Calculated properties

Compound & Symmetry & System & Theory & Remark & Result & experiment \\
\hline
ZrAuCu4 & F-43m, No. 216 & (111) plane strained biaxially by +0.8% & PBEsol & - & density of states within about 0.2 eV of the Fermi level 0.560 states/eV per atom; energy relative to the unstrained cell 1.677 meV/atom; mean in-plane stress, positive in tension 2.376 GPa & - \\
VNbW2C2 & Pm, No. 6 & using the TaNbW2C2 cell parameters & LDA & - & density of states within about 0.2 eV of the Fermi level 0.470 states/eV per atom & - \\
CaGa6 & P4/mmm & - & PBEsol & - & density of states within about 0.2 eV of the Fermi level 0.297 states/eV per atom & - \\
TaRuAl & I4mm, No. 107 & using the MoRuAl cell parameters & LDA & - & density of states within about 0.2 eV of the Fermi level 0.627 states/eV per atom; mean Fermi velocity 3.150 10⁵ m/s & - \\
yttrium disilicide (YSi2) & P6/mmm, No. 191 & - & MN12-SX & - & density of states within about 0.2 eV of the Fermi level 0.571 states/eV per atom; mean Fermi velocity 7.123 10⁵ m/s & - \\
alpha-ThSi2-type lanthanum disilicide & - & - & TPSS & - & density of states within about 0.2 eV of the Fermi level 0.518 states/eV per atom & - \\
Ni2CuAl4 & I4/mmm, No. 139 & using the Ni2CuZn4 cell parameters & r2SCAN & - & density of states within about 0.2 eV of the Fermi level 0.328 states/eV per atom; largest spin moment on one atom 0.000 μB & - \\
AuPd2In & P4/mmm, No. 123 & - & r2SCAN & - & density of states within about 0.2 eV of the Fermi level 0.178 states/eV per atom; mean Fermi velocity 6.342 10⁵ m/s; shear modulus (Hill average) 57.89 GPa; Young's modulus (Hill average) 154.5 GPa; elastic constant C11 215.9 GPa; elastic constant C12 116.7 GPa & - \\
Y2Ir2Zn & Immm & - & r2SCAN & - & density of states within about 0.2 eV of the Fermi level 0.468 states/eV per atom; Drude plasma energy (mean over directions) 3.979 eV; resistivity times mean free path, ρλ (mean over directions) 16.48 10⁻¹⁶ Ω m² & - \\
Ti3LiAl2 & Cmmm, No. 65 & - & r²SCAN+SOC & - & density of states within about 0.2 eV of the Fermi level 0.929 states/eV per atom & - \\
CaIr2SiGe & I4mm, No. 107 & (100) plane strained biaxially by +2% & r2SCAN & - & density of states within about 0.2 eV of the Fermi level 0.257 states/eV per atom; energy relative to the unstrained cell 10.57 meV/atom; mean in-plane stress, positive in tension 4.721 GPa & - \\
TiNb3C2N2 & P4/mmm, No. 123 & - & PBEsol & - & density of states within about 0.2 eV of the Fermi level 0.372 states/eV per atom; shear modulus (Hill average) 200.1 GPa; Young's modulus (Hill average) 496.3 GPa; elastic constant C11 728.1 GPa; elastic constant C12 116.2 GPa; elastic constant C13 114.6 GPa & - \\
germanium ditelluride (GeTe2) & P-3m1, No. 164 & using the SiTe2 cell parameters & rVV10 & - & density of states within about 0.2 eV of the Fermi level 0.825 states/eV per atom; mean Fermi velocity 5.943 10⁵ m/s & - \\
AlB2-type VB2 & P6/mmm & -1.5% uniaxial strain along [0001] & N12 & - & density of states within about 0.2 eV of the Fermi level 0.409 states/eV per atom; mean Fermi velocity 4.705 10⁵ m/s; energy relative to the unstrained cell 2.869 meV/atom; uniaxial stress, positive in tension -7.855 GPa & - \\
HfMo2C3 & P-3m1, No. 164 & - & BEEF-vdW & - & density of states within about 0.2 eV of the Fermi level 0.539 states/eV per atom & - \\
Sn2Cd3SeTe4 & R-3m & on the lattice of Sn2Ge3SeTe4 & LDA & doubtful & density of states within about 0.2 eV of the Fermi level 0.263 states/eV per atom & - \\
Sc2AuCu & Fm-3m, No. 225 & - & PBEsol & - & density of states within about 0.2 eV of the Fermi level 0.705 states/eV per atom; mean Fermi velocity 4.102 10⁵ m/s; Drude plasma energy (mean over directions) 4.369 eV; resistivity times mean free path, ρλ (mean over directions) 12.30 10⁻¹⁶ Ω m² & - \\
Au2CuSi & P4/mmm, No. 123 & - & HSE06 & - & density of states within about 0.2 eV of the Fermi level 0.259 states/eV per atom; mean Fermi velocity 10.36 10⁵ m/s & - \\
SrAg5 & P6/mmm, No. 191 & (11-20) plane strained biaxially by +1.5% & LAK & - & density of states within about 0.2 eV of the Fermi level 0.398 states/eV per atom & - \\
BaAuSn & P63/mmc & +0.75% biaxial strain in the (11-20) plane & r2SCAN & - & density of states within about 0.2 eV of the Fermi level 0.959 states/eV per atom; energy relative to the unstrained cell 0.423 meV/atom; mean in-plane stress, positive in tension 0.324 GPa & - \\
Ta4C & I4_1/amd, No. 141 & - & SOGGA & - & density of states within about 0.2 eV of the Fermi level 0.503 states/eV per atom & - \\
A15 V3Ir & - & uniaxial [001] strain of +3% & LDA & - & density of states within about 0.2 eV of the Fermi level 0.687 states/eV per atom; energy relative to the unstrained cell 14.80 meV/atom; uniaxial stress, positive in tension 11.58 GPa & - \\
Ca4Ag & I4/m, No. 87 & - & PBEsol & - & density of states within about 0.2 eV of the Fermi level 1.025 states/eV per atom; shear modulus (Hill average) 7.06 GPa; Young's modulus (Hill average) 19.19 GPa; elastic constant C11 30.35 GPa; elastic constant C12 20.92 GPa; elastic constant C13 13.53 GPa & - \\
TaNiCu4 & F-43m, No. 216 & using the TaPtCu4 cell parameters & LDA & - & density of states within about 0.2 eV of the Fermi level 0.642 states/eV per atom & - \\
TiAuCl6 & P-1 & - & LDA & - & density of states within about 0.2 eV of the Fermi level 0.546 states/eV per atom; largest spin moment on one atom 0.000 μB & - \\
Ge5Sn & I-4m2, No. 119 & - & TPSS & - & density of states within about 0.2 eV of the Fermi level 0.037 states/eV per atom & - \\
CaNi2As2 & I4/mmm, No. 139 & using the CaRu2As2 cell parameters & PBEsol & - & density of states within about 0.2 eV of the Fermi level 0.551 states/eV per atom; Drude plasma energy (mean over directions) 4.439 eV; Drude plasma energy (in the basal plane) 4.172 eV; Drude plasma energy (along c) 4.928 eV; resistivity times mean free path, ρλ (mean over directions) 13.26 10⁻¹⁶ Ω m²; resistivity times mean free path, ρλ (in the basal plane) 14.45 10⁻¹⁶ Ω m² & unstrained CaNi2As2 (I4/mmm): plasma energy 4.34 eV (single crystal, in the basal plane, 300 K, ab-plane reflectance) \\
TaTiW2 & Fm-3m & - & PBEsol & - & density of states within about 0.2 eV of the Fermi level 1.137 states/eV per atom; mean Fermi velocity 5.505 10⁵ m/s; shear modulus (Hill average) 71.36 GPa; Young's modulus (Hill average) 194.3 GPa; elastic constant C11 327.1 GPa; elastic constant C12 186.7 GPa & - \\
TiMo2 & Cmmm, No. 65 & - & r2SCAN & - & density of states within about 0.2 eV of the Fermi level 1.094 states/eV per atom & - \\
In2GaAs2Sb & P-3m1, No. 164 & applied [0001]–[1-100] shear of +3.38% & PBEsol & - & density of states within about 0.2 eV of the Fermi level 0.470 states/eV per atom; energy relative to the unstrained cell 2.759 meV/atom; shear stress 1.248 GPa & - \\
AgCu2AsTe4 & I-42m, No. 121 & - & r2SCAN & - & density of states within about 0.2 eV of the Fermi level 0.208 states/eV per atom & - \\
Ni2In3 & P-3m1, No. 164 & (11-20) plane strained biaxially by +2% & PBEsol & - & density of states within about 0.2 eV of the Fermi level 0.333 states/eV per atom; mean in-plane stress, positive in tension 3.483 GPa & - \\